tetragonal rutile VO₂, 10 GPa by HSE06 hybrid DFT (remark: without LO-TO splitting) → highest phonon wavenumber at q = 0 (without LO–TO splitting) 864 1/cm; vs observed: VO2 (low-temperature phase, P21/c) at ambient pressure: highest zone-centre phonon = 710 cm⁻¹ (infrared-active, E perpendicular to a_m, infrared spectroscopy)
TiSnS4 [P3m1] by rVV10 → lowest ω_opt(Γ) (< 0 if imaginary) -45.74 1/cm
monoclinic SiSSe [C2/m], 2 GPa by r²SCAN+D3(BJ) → computed direct band gap 2.785 eV
Zr2N2O [I4/mmm] by PBEsol+U (remark: doubtful) → conduction-band effective mass 0.32 m₀
wurtzite GaN [P63mc] by GGA-PBEsol → lattice thermal conductivity at 300 K, averaged over x, y and z 227.3 W m-1 K-1, phonon thermal conductivity κph in the plane normal to c at 300 K 227.3 W m-1 K-1, mean phonon thermal conductivity κph at 300 K, excluding phonon-isotope scattering 308.0 W m-1 K-1; vs observed: thermal conductivity = 230 W/(m K) (295 K), thermal conductivity = 2 W/(cm K) (single crystal, 1e+18 carriers per cm³, in the basal plane, 298 K, n-type, laser flash)
Mo2IrCuAl2 [F222] by GGA-PBEsol → formation energy -0.19 eV/atom
tetragonal Tl₂SBr₅Cl [I4mm] by GGA-PBEsol (remark: doubtful: the cell and its end members may not have kept one structure) → ΔH_mix relative to Tl₂SCl₆ (Fm3̄m) and Tl₂SBr₆ (Fm3̄m) 2.051 meV atom⁻¹
Ca3SeO6 [R-3] by r2SCAN meta-GGA → hole effective mass mh* harmonically averaged over directions 2.312 m₀, highest phonon frequency at q = 0 for the cell used in the calculation 738.2 1/cm
cubic Sr₆SnO₈ [Fm3̄m] by rigid-ion Morse (force field) (remark: without LO-TO splitting) → highest phonon wavenumber at q = 0 (without LO–TO splitting) 614 1/cm
rhombohedral K₂LiP [R3m] by HSE06 hybrid DFT (remark: doubtful: it relaxed to a cell whose proportions differ from the given one's by over 8%) → computed direct band gap 0.644 eV, hole effective mass mh* harmonically averaged over directions 0.486 m₀
tetragonal Mg₂SnSiN₄ [I4̄2m] by r²SCAN+D3(BJ) → volume per atom 11.9 Å3/atom
cubic AgPdP [F4̄3m] by r2SCAN meta-GGA → volume per atom 16.8 Å3/atom
trigonal Al₂TaC₃ [P3̄m1] by rev-vdW-DF2 → density of states within about 0.2 eV of the Fermi energy 0.299 states/eV per atom
tetragonal WRh₂Al [P4/mmm] by HSE06 hybrid DFT → computed Eg 0.00 eV
In2Al5As4Sb3 [R3m] by r2SCAN meta-GGA → formation energy -0.38 eV/atom
monoclinic Cd₃Ga₃Bi₃SeS₂ [Cm] by PET-OMat-S (machine-learned potential) → lowest ω_opt(Γ) (< 0 if imaginary) 33.12 1/cm
tetragonal TiTaCoAl₅ [P4/mmm] by PET-OMat-S (machine-learned potential) (remark: not the ground state) → volume per atom 15.4 Å3/atom
NaLaAuBi [F-43m] by PET-OMat-S (machine-learned potential) → GH 15.94 GPa, Hill-averaged Young's modulus 42.52 GPa, C11 69.06 GPa, C12 29.20 GPa, C44 13.73 GPa, Poisson's ratio (Voigt–Reuss–Hill average) 0.333
H2HgNCl [Pmma], +1% uniaxial strain along [010] by evGW@r²SCAN → computed Eg 5.45 eV
tetragonal LaYNb₄Ru₆ [I4/mmm] by HSE06 hybrid DFT → vL (polycrystal) 5.352 km s⁻¹, polycrystalline transverse sound velocity 2.759 km s⁻¹, θD from the mean sound velocity 354.3 K
CaO, (111) biaxial strain, ε = -1.6% by DFT-LDA → lowest ω_opt(Γ) (< 0 if imaginary) 305.9 1/cm, average high-frequency dielectric constant 3.895, n_avg (long-wavelength limit, mean over directions) 1.974, birefringence (ne − no) 0.013; vs observed: unstrained CaO (Fm-3m): electronic permittivity = 3.28 (square of refractive index, labelled sodium D line); unstrained CaO (lime, cubic, Fm-3m): refractive index = 1.837 (at 589 nm)
rhombohedral RbSrCaO₆I [R3] by GGA-PBEsol → volume per atom 16.0 Å3/atom
monoclinic SrKTlO₂ [C2/m] by MACE-MPA-0+D3(BJ) (machine-learned potential) → volume per atom 20.9 Å3/atom
trigonal Pd₂In₃ [P3̄m1], +2% axial strain along [112̄0] at fixed cross-section by HISS → density of states within about 0.2 eV of the Fermi energy 0.221 states/eV per atom, strain energy Es 3.528 meV atom⁻¹, stress along the uniaxial loading direction (positive for tension) 2.953 GPa